Computed values

Calculations on a two-dimensional crystal of Ga3In3SeTe5 (Cm) (1-layer slab) with r2SCAN+D3(BJ) yield a computed smallest direct gap of 1.704 eV.
With SCAN, we obtain for SnRaLi2Se4 (I-42m) a computed smallest direct gap of 2.142 eV.
Calculations on a sheet of 12H-CdI2 (P-3m1) (3 layers) with HSEsol yield a computed smallest direct gap of 3.398 eV. When CdI2 (P63mc) is measured, the smallest direct gap is 3.8 eV (at an unstated temperature, by optical reflectivity, on a single crystal).
Calculations on a two-dimensional crystal of MoWSnS6 (Cm) (layer count 2) with HISS+SOC yield a computed smallest direct gap of 1.188 eV and a hole conductivity effective mass (directional harmonic mean) of 1.054 mₑ.
Calculations on CdK2GeSe4(100) surface (I-42m) (7.9-Å-thick slab) with HISS yield a computed smallest direct gap of 3.593 eV.
With revTPSS, we obtain for Ag2SiSe3 (Cmc21) a computed smallest direct gap of 1.007 eV.
Calculations on a (100) slab of AgCsBr2 (thickness ~10 Å, Au replacing the outermost Ag atoms) with HSEsol yield a computed smallest direct gap of 3.783 eV.
With HSE06, we obtain for Cs2GeBr6(110) surface (Fm-3m) (3.8-Å-thick slab) a computed smallest direct gap of 2.742 eV.
With HSE06+D3, we obtain for a two-dimensional crystal of In2SeS (P63mc) (1-layer slab) a computed smallest direct gap of 2.584 eV and a hole conductivity effective mass (directional harmonic mean) of 3.603 mₑ.
With HSEsol, we obtain for BiScSe3(010) surface (P21/m) (3.9-Å-thick slab) a computed smallest direct gap of 2.543 eV.
Calculations on BiAgRb2Cl6(100) surface (I4/m) (14.6-Å-thick slab) with HISS yield a computed smallest direct gap of 3.891 eV.
With HSE06, we obtain for Al2In3N2P3(100) surface (Imm2) (3.8-Å-thick slab) a computed smallest direct gap of 1.651 eV.
With HISS, we obtain for Cs2GeCl5Br(100) surface (I4mm) (14.7-Å-thick slab) a computed smallest direct gap of 3.825 eV.
Calculations on Zn2SrF6(11-20) surface (P-31m) (10.6-Å-thick slab) with HSE06 yield a computed smallest direct gap of 6.704 eV.
Calculations on AlIn2P3(110) surface (Cmc21) (8.0-Å-thick slab) with HSE06 yield a computed smallest direct gap of 2.532 eV.
Calculations on PbAt2 (R-3m) with HSE06 yield a computed smallest direct gap of 2.108 eV.
With HSE06, we obtain for a (110) slab of lautite (CuAsS) (7.1-Å-thick slab) (remark: doubtful) a computed smallest direct gap of 0.375 eV.
With HSE06, we obtain for the (010) surface of TlHClBr (Cm) (15.0 Å film) a computed smallest direct gap of 4.425 eV.
With HSE06, we obtain for GaIn4As4Sb(100) surface (I-4m2) (6.5-Å-thick slab) a computed smallest direct gap of 0.969 eV.
With HSE06, we obtain for Al2InAs3(100) surface (Pmn21) (6.2-Å-thick slab) a computed smallest direct gap of 1.351 eV.
With WC, we obtain for the (11-20) surface of AlBNP (P3m1) (9.5 Å film) a computed smallest direct gap of 1.626 eV.
Calculations on ZnBeS2 (Pmn21) with HSE12s yield a computed smallest direct gap of 3.923 eV.
With r2SCAN+SOC, we obtain for the (100) surface of ZnGeO3 (Pnma) (5.1 Å film) a computed smallest direct gap of 2.104 eV.
Calculations on the (100) surface of LiAuS2 (C2/m) (13.4 Å film) with HSE06 yield a computed smallest direct gap of 2.011 eV.
With r2SCAN, we obtain for Ga4BAs3Sb2(11-20) surface (R3m) (6.0-Å-thick slab) a computed smallest direct gap of 0.291 eV.
Calculations on BiScO3(100) surface (Pnma) (8.8-Å-thick slab) with HSE06 yield a computed smallest direct gap of 3.356 eV.
Calculations on the (010) surface of GaO (Immm) (7.9 Å film) with HSE06 yield a computed smallest direct gap of 3.235 eV.
With r2SCAN, we obtain for SrTeO4 (C2/c) a computed smallest direct gap of 2.120 eV.
With HSE06, we obtain for ZrCu4S4(001) surface (I-42m) (5.3-Å-thick slab) a computed smallest direct gap of 3.074 eV.
With HISS+SOC, we obtain for Ga2CuAuO4(11-20) surface (P-6m2) (4.5-Å-thick slab) a computed smallest direct gap of 1.954 eV.
Calculations on LuLaO3 (P3m1) with HSE06@PBE yield a computed smallest direct gap of 6.095 eV. As measured, LuLaO3 (perovskite, Pnma) has an optical gap of 5.6 eV.
With HSE06, we obtain for Si2CGe(100) surface (Fmm2) (12.2-Å-thick slab) a computed smallest direct gap of 1.497 eV.